Simulation summary

As measured, unstrained GeTe (Fm-3m) has a volume of 26.81 Å³/atom (diffraction).
Task: estimate the MS0 result for alpha-germanium telluride (space group R3m) (under uniaxial strain of +3% in the [11-20] direction).
Answer: V/N 27 Å3/atom

Task: estimate the hybrid DFT (HSE06) result for KGeO₆I (space group P312).
Answer: V/N 15 Å3/atom

Task: estimate the DFT (LDA) result for HgZnCdSe3 (space group Cc).
Answer: V/N 26 Å3/atom

Q: What does PET-OMat-S (machine-learned potential) give for NaLaGeO₄ (space group P4/nmm)?
A: The V/N is 13 Å3/atom.

Task: estimate the DFT (r2SCAN) result for MgTlBiCl₆ (space group P312) (+2.4% biaxial strain parallel to (11-20)).
Answer: V/N 32 Å3/atom

Q: What does DFT (r2SCAN) give for NbRuAl (space group P-6m2)?
A: The V/N is 16 Å3/atom.

As measured, ZnSe (F-43m) has a volume of 22.55 Å³/atom (diffraction).
Q: What does DFT-PBEsol give for ZnSe (space group P42/mnm)?
A: The V/N is 24 Å3/atom.

In the lab, unstrained TiAg (P4/mmm) shows a volume of 17.17 Å³/atom (diffraction).
Task: estimate the hybrid DFT (HSE06) result for B11 TiAg (space group P4/nmm) (+2.4% uniaxial strain along [110]).
Answer: V/N 17 Å3/atom